GGA-PBEsol gives a P<sub>O</sub> center (site 5 of 6) in monoclinic K<sub>2</sub>TaNbO<sub>6</sub> in No. 6 (P doping level: 8.33%) (remark: doubtful) a cell spin magnetic moment of 0.124 μB and a maximum local spin moment of 0.049 μB.
HSE06@PBE gives a sheet of BN in P-6m2 (2 layers) a calculated lowest direct bandgap of 5.978 eV. When BN (hexagonal (h-BN), P63/mmc) is measured, the smallest direct gap is 6.45 eV (film, doped, 300 K, photocurrent excitation spectroscopy).
r²SCAN gives Cu2Sb in P4/nmm a density of electronic states g(E) within roughly 0.4 eV on either side of the Fermi level of 0.274 states/eV per atom.
PBE+D3(BJ) gives monoclinic NbMoSe<sub>4</sub> in No. 8 a lattice parameter a of 12.46 Å, a unit-cell edge length b of 3.355 Å, a lattice parameter c of 5.816 Å, a ρ<sub>calc</sub> of 6.977 g cm⁻³, a mean nearest-neighbour distance of 2.544 Å and a lattice parameter β (conventional cell) of 98.96 °.